DFT results

compound & space group & system & functional & remark & calculated band gap [eV] & measured \\
\hline
ordered Al$_{0.5}$In$_{0.5}$B$_4$P$_3$Sb$_2$ & Pm & - & DFT-LDA & doubtful: the gap is so narrow that the bands may be crossed or inverted & 0.13 & - \\
ordered Hf$_{0.75}$Ti$_{0.25}$S$_{1.5}$Se$_{0.5}$ & Cm & two-dimensional structure, 1-layer & HSE06+D3 & - & 1.28 & - \\
NaP & - & film with its surfaces parallel to the (001) planes, ≈10 Å thick, Na → Li substitution at the outermost Na sites & HSE & - & 2.09 & - \\
(0 1 0) ordered Cd$_{0.75}$Hg$_{0.25}$S$_{0.75}$Se$_{0.25}$ surface & Cm & film thickness 8.4 Å & HSE & - & 2.38 & - \\
(11-20) Zn$_3$S$_2$Te surface & P3m1 & film thickness 5.9 Å & HISS & - & 3.25 & - \\
(0 1 0) SnAg$_2$Se$_3$ surface & Imm2 & film thickness 18.9 Å & HSE & doubtful & 0.32 & bulk SnAg2Se3 (phase not stated): band gap = 0.81 eV (293 K, photoelectric gap, photoconductivity) \\
CdZn2O3 & I-4m2 & (100) surface, 8.3 Å film & HISS & - & 2.80 & - \\
Ta5Ru6Pt & Immm & (010) surface, 10.2 Å film & HSE & - & 0.00 & - \\
(0 1 0) Al$_3$PtRhRu surface & Amm2 & film thickness 6.2 Å & GGA-PBEsol & - & 0.00 & - \\
LaNi2Ga & P63/mmc & (10-10) surface, 7.2 Å film & PBEsol+DMFT & - & 0.00 & - \\
(0 1 0) Ag$_2$MgSiSSe$_3$ surface & Cm & film thickness 8.1 Å & HSE & - & 2.43 & - \\
Al$_2$CuAg$_2$ & Imm2 & - & DFT-LDA & - & 0.00 & - \\
Ti2GeO6 & P42/mnm & (001) surface, 4.4 Å film & r²SCAN+D3(BJ)-ATM & - & 1.64 & - \\
Al$_4$Ir$_2$Cu & P4/mmm & - & r²SCAN & - & 0.00 & - \\
(1 0 0) CuAgTeO surface & P4/nmm & film thickness 7.5 Å & GGA-PBEsol & - & 0.00 & - \\
Zr$_6$CO$_2$ & - & film with its surfaces parallel to the (10-10) planes, around 15 Å in thickness, indices relative to the ordered structure's axes & HSE & - & 0.00 & - \\
(1 0 0) Cu$_5$Ge surface & C2/m & film thickness 11.4 Å & GGA-PBEsol & - & 0.00 & - \\
Sr$_4$O$_3$F$_2$ & C2/m & - & GGA-PBEsol & - & 3.46 & - \\
SrCa5Zn6 & Cmmm & - & HSE12 & - & 0.00 & - \\
AgSr$_4$ & I4/m & - & HSE03 & - & 0.00 & - \\
(0 1 0) In$_2$AgBa$_2$ surface & C2/m & film thickness 7.8 Å & HISS & - & 0.00 & - \\
ZnSrCl$_4$ & I4$_1$/a & - & PBEsol+D3(BJ) & - & 4.59 & - \\
(10-10) Au$_5$Ta surface & P-62m & film thickness 8.5 Å & HSE & - & 0.00 & - \\
α-CrSr$_2$O$_4$ & I4/mmm & - & HSE & - & 0.00 & CrSr2O4 (I4/mmm): band gap = 0.3 eV (film, in-plane optical conductivity) \\
ZrNi6Pt2 & Immm & - & N12 & - & 0.00 & - \\
(10-10) Pd$_2$ZrLaSb$_2$ surface & P-3m1 & film thickness 7.9 Å & r²SCAN+SOC & - & 0.00 & - \\
ScLaO$_3$ & R-3c & - & DSH & - & 6.97 & ScLaO3 (Pnma): band gap = 6.0 eV (onset of optical conductivity) \\
(1 0 0) TiSiSb surface & P4/nmm & film thickness 7.2 Å & r²SCAN+D3(BJ)-ATM & - & 0.00 & - \\
In$_3$Al$_2$YTe$_6$ & C2/m & - & LAK & - & 0.00 & - \\
La2SeF2Cl2 & R-3m & - & r²SCAN+rVV10 & - & 3.07 & - \\
LaAg2Al2 & P4/nmm & (100) surface, 13.2 Å film & HSEsol & - & 0.00 & - \\
HfRuSi & Pnma & (010) surface, 6.1 Å film & GGA-PBEsol & - & 0.00 & - \\